Crystal  Space group  Case  Theory  Remark  Result  expt.
BiAsN2F2  C2/c, No. 15  +3% [001]/[010] shear strain  PBE+D3  doubtful: the k-points may have missed a band edge, or a crossing of bands  hole eff. mass (directional harmonic avg.) 0.696 mₑ  -
AlTa3ZrC5  R3m, No. 160  -  PBE  -  DOS near EF (about ±0.2 eV) 0.220 states/eV per atom  -
ZrSnSr2S2O4  I4/m, No. 87  -  HSE06@PBE  -  calculated electronic band gap 4.34 eV  -
Gd2SCl4  C2/c, No. 15  -  PBE+U  -  maximum local spin moment 6.860 μB  -
Sr3B2Cr3O12  P-62m, No. 189  -  PBE+U  -  lattice parameter along the a axis 8.669 Å; unit-cell edge length c 3.714 Å  -
Pb8S2Se3Te3  Pmm2, No. 25  uniaxial strain ε = +2% along [001]  GFN1-xTB (tight binding)  -  E_strained − E_unstrained 1.689 meV/atom; uniaxial stress (tension positive) 0.765 GPa  -
Sm2CoNi2Ga9  Cmcm  -  PBE  -  E_f -0.50 eV per atom  -
InNiSi  I4mm, No. 107  -  r2SCAN  -  DOS near EF (about ±0.2 eV) 0.508 states/eV per atom; average Fermi velocity 8.060 10⁵ m/s  -
CdPb3SSe3  R3m, No. 160  -  HSE06  -  calculated smallest direct gap 0.900 eV  -
BiCoBa2O6  I4/mmm, No. 139  -  PBE+U  -  maximum local spin moment 2.910 μB  -
Cr5V3Li4O16  Cm, No. 8  -  r2SCAN  -  magnetic moment 0.61 μB per atom  -
La2SO6  C2/c, No. 15  -  PBE  -  volume per atom 14.0 Å³/atom  -
RuCoAl2  P4/mmm  -  SevenNet-l3i5 (machine-learned potential)  -  volume per atom 12.7 Å³/atom  -
ordered Hf0.5Zr0.5Se2  -  two-dimensional structure, uniaxial ΔL/L0 = -1.2% along the in-plane direction orthogonal to a shortest lattice vector  GLLB-SC  -  calculated smallest direct gap 0.975 eV  -
ordered Sc0.5In0.5N  Cmmm, No. 65  -  PET-OMat-S (machine-learned potential)  -  polycrystalline shear modulus in the Voigt-Reuss-Hill approximation 102.4 GPa; VRH-averaged elastic modulus E 258.1 GPa; Poisson's ratio from the Hill-averaged bulk and shear moduli 0.260; longitudinal acoustic velocity (polycrystalline average) 7.053 km s⁻¹; polycrystalline shear wave velocity 4.019 km s⁻¹; Debye temperature derived from elastic moduli 576.2 K  -
CdZnTe2  R3m  -  PBEsol  -  volume per atom 30.8 Å³/atom  -
Ga4P3N  P-43m, No. 215  -  GFN1-xTB (tight binding)  -  polycrystalline shear modulus in the Voigt-Reuss-Hill approximation 40.37 GPa; VRH-averaged elastic modulus E 102.0 GPa; elastic stiffness constant C11 110.5 GPa; elastic stiffness constant C12 52.57 GPa; elastic stiffness constant C44 50.41 GPa; Poisson's ratio from the Hill-averaged bulk and shear moduli 0.264  -
NbTaO5  Pmn2_1, No. 31  -  HSE06@PBE  -  calculated electronic band gap 4.05 eV  -
Ni5Fe2Mn3  P4/mmm, No. 123  biaxially strained by +1.5% in the (001) plane  PBE  -  lattice parameter along the a axis 3.021 Å; unit-cell edge length c 13.39 Å; ρ 7.743 g/cc; mean nearest-neighbour (NN) spacing 2.512 Å; d_min(Ni–first shell) 2.466 Å; maximum first-shell bond length around nickel 3.021 Å  -
SnTiPb2O6  P4/mmm, No. 123  -  PBE  doubtful: it includes the strain energy of another functional's geometry  E_f -1.84 eV per atom  -
WO3  Cmcm, No. 63  uniaxial strain ε = +1.2% along [001]  PBE  -  volume per atom 14.4 Å³/atom  unstrained WO3 (P21/c): volume 13.22 Å³/atom (diffraction)
TiSiO4  I4_1md, No. 109  -  PBE  -  lattice parameter along the a axis 6.246 Å; unit-cell edge length c 5.752 Å; ρ 4.143 g/cc; mean nearest-neighbour (NN) spacing 1.803 Å; d_min(O–first shell) 1.754 Å; maximum first-shell bond length around oxygen 1.981 Å  -
GeBiSbS4  -  two-dimensional structure, strained +0.5% along both in-plane axes  PBEsol  doubtful  ionization potential (IP) 5.79 eV  -
W3MoSe8  P-6m2  at 4 GPa  GFN1-xTB (tight binding)  -  effective mass of electrons 0.60 mₑ  -